First-principles data

With HSE06, we obtain for CaBiAsO$_{6}$ [#149] a calculated band gap of 3.40 eV.
Calculations on AgAlSiTe$_{2}$Se$_{2}$ [#5] (C2 order with 100% unlike pairs) with PBEsol yield a volume of 26.8 Å³ per atom.
Calculations on calcium copper oxide (CaCu$_{2}$O$_{3}$) [#59] (-1% biaxial strain in the (001) plane) with PBEsol yield a calculated band gap of 0.00 eV.
With PET-OMat-S (machine-learned potential), we obtain for Mn$_{3}$Fe$_{6}$Co$_{2}$Ni$_{4}$ intermetallic [#2] an energy of formation of 0.03 eV per atom.
With SevenNet-l3i5 (machine-learned potential), we obtain for Sn$_{3}$SbO$_{4}$F$_{3}$ [#146] (remark: without LO-TO splitting) a top optical phonon of 677 cm⁻¹.
Calculations on MgP$_{4}$O$_{8}$ [#2] with WC (remark: doubtful) yield a hole mass (harmonic mean over directions) of 1.929 m_e.
Calculations on CdZn$_{5}$S$_{5}$Se [#156] with HSE06 yield a calculated band gap of 2.58 eV.
With PBEsol, we obtain for thallium manganese tin fluoride (Tl$_{4}$MnSnF$_{12}$) [#166] (at 4 GPa) a largest spin moment on one atom of 2.640 μB.
Calculations on vanadium iron oxide (V$_{4}$FeO$_{4}$) [#87] with r2SCAN yield a density of states within about 0.2 eV of the Fermi level of 0.275 states/eV per atom, a spin polarisation near the Fermi level of -15.37 % and a largest spin moment on one atom of 2.350 μB.
Calculations on CoNi$_{2}$Cu$_{2}$Al$_{5}$ intermetallic [#99] with HSE06 yield an elastic constant C13 of 109.7 GPa, an elastic constant C33 of 196.4 GPa, an elastic constant C44 of 118.9 GPa, a largest spin moment on one atom of 1.234 μB, a Poisson's ratio (Hill average) of 0.258 and a longitudinal speed of sound in a polycrystal of 6.557 km/s.
Calculations on Sn$_{2}$HfSe$_{5}$S [#8] with r²SCAN+rVV10 yield a calculated band gap of 0.53 eV.
Calculations on Pb7SnS6Se2 [C2/m] (-0.5% biaxial strain in the (100) plane) with HSE06 yield a lattice constant a of 14.14 Å, a lattice constant b of 4.218 Å, a lattice constant c of 14.62 Å, a density of 7.420 g/cm³, a mean distance to the nearest neighbour of 2.962 Å and a shortest distance from Se to its first shell of neighbours of 3.036 Å.
With PET-OMat-S (machine-learned potential), we obtain for Na$_{2}$CdSTe [#156] (remark: without LO-TO splitting) a top optical phonon of 237 cm⁻¹.
With mTASK, we obtain for sodium thallium niobium oxide (Na$_{2}$TlNbO$_{4}$) [#121] (+2% biaxial strain in the (110) plane) a mean electron mass of 0.77 electron masses.
Calculations on cadmium beryllium sulfide (CdBe$_{2}$S$_{3}$) [#9] (on the lattice of MgBe2S3) with HSE06 yield an onset of strong absorption (10 per μm) of 4.936 eV, a reflectance at 589 nm of 15.85 %, a refractive index at 589 nm of 2.323, an extinction coefficient at 589 nm of 0.000, a refractive index at 193 nm of 3.135 and an extinction coefficient at 193 nm of 0.948.
With r2SCAN, we obtain for LuWO4 [I41/a] a volume of 12.0 Å³ per atom.
With HSE06, we obtain for NbAu intermetallic [#62] a calculated band gap of 0.00 eV.
Calculations on MgTi$_{3}$Fe$_{4}$ intermetallic [#166] with v2-sregTM (remark: doubtful) yield a net moment of 0.22 μB per atom.
Calculations on Ti$_{4}$Pd$_{3}$Au intermetallic [#6] with MACE-MPA-0 (machine-learned potential) (remark: without LO-TO splitting) yield a top optical phonon of 211 cm⁻¹.
Calculations on Au$_{2}$FeGeSe$_{4}$ [#31] with mBEEF (remark: not the ground state) yield a density of states within about 0.4 eV of the Fermi level of 0.287 states/eV per atom, a spin polarisation near the Fermi level of -27.54 % and a largest spin moment on one atom of 3.229 μB.
With LAK, we obtain for niobium molybdenum nitride (Nb$_{2}$MoN$_{3}$) [#139] (remark: doubtful: it includes the strain energy of another functional's geometry) an energy of formation of -0.70 eV per atom.
With r2SCAN, we obtain for L12 PtCo$_{3}$ (-1.6% biaxial strain in the (110) plane) a density of states within about 0.2 eV of the Fermi level of 0.814 states/eV per atom, a mean Fermi velocity of 3.683 10⁵ m/s, a spin polarisation near the Fermi level of -67.12 % and a largest spin moment on one atom of 2.045 μB.
Calculations on vanadium oxide (V$_{9}$O$_{17}$) [#2] (+1.5% biaxial strain in the (001) plane) with LAK yield a spin polarisation near the Fermi level of 99.95 %.
When NiTa2O6 (P42/mnm) is measured, the ordered moment is 1.6 μB (for Ni, 1.5 K, neutron powder diffraction). With LDA, we obtain for nickel tantalate (NiTa$_{2}$O$_{6}$) [#136] a largest spin moment on one atom of 1.523 μB.